DFT (LDA) run on antiperovskite Ca3PbO (space group Pm-3m) finished: volume per atom = 21.3 Å^3/atom [experimental value: volume 22.77 Å³/atom (diffraction)]
DFT-PBEsol run on ZrTi2CrC4 (space group C2/m, No. 12) finished: volume per atom = 10.2 Å^3/atom
PET-OMat-S (machine-learned potential) run on Hg2Ga (space group P-62m, No. 189) finished: volume per atom = 24.7 Å^3/atom
DFT-PBEsol run on ordered AlIn0.5Ga0.5O3 (space group R3, No. 146) finished: volume per atom = 9.8 Å^3/atom
PET-MAD-S 1.6+D3(BJ) (machine-learned potential) run on zircon-type YAsO4 (space group I41/amd), -0.8% uniaxial strain along [100] finished: volume per atom = 12.9 Å^3/atom [experimental value: unstrained YAsO4 (I41/amd): volume 12.40 Å³/atom (diffraction)]
DFT-PBEsol run on CoNi2Cu (space group P2/m, No. 10), -3.6% biaxial strain in the (010) plane finished: volume per atom = 10.2 Å^3/atom
DFT-PBE run on ordered W0.75Mo0.25O3 (space group P4, No. 75), +1% uniaxial strain along [001] finished: volume per atom = 13.9 Å^3/atom
DFT-PBE run on B2 CuPd (space group Pm-3m) finished: volume per atom = 13.8 Å^3/atom [experimental value: volume 13.34 Å³/atom (diffraction)]
DFT-PBE run on Cd2HgTe3 (space group C222, No. 21), +3% biaxial strain in the (001) plane finished: volume per atom = 37.1 Å^3/atom
GFN1-xTB (tight binding) run on Co3GeSi4 (space group R3, No. 146) finished: volume per atom = 13.1 Å^3/atom
PET-OMat-S (machine-learned potential) run on Co2AgCu2 (space group R-3m, No. 166), +1.2% biaxial strain in the (0001) plane finished: volume per atom = 12.9 Å^3/atom
DFT-PBEsol run on ordered MgSn0.5Si0.5N2 (space group I-4, No. 82), +1% biaxial strain in the (001) plane finished: volume per atom = 12.3 Å^3/atom
PET-MAD-S 1.6 (machine-learned potential) run on CsTlClBr (space group P4mm, No. 99) finished: volume per atom = 41.0 Å^3/atom
DFT-PBE run on zinc-blende ZnTe finished: volume per atom = 29.5 Å^3/atom [experimental value: volume 28.08 Å³/atom (diffraction)]
DFT (LDA) run on Cs2CoAsI (space group Ima2) finished: volume per atom = 33.9 Å^3/atom
DFT-PBE run on Ni3Cu (space group I4/mmm) finished: volume per atom = 11.1 Å^3/atom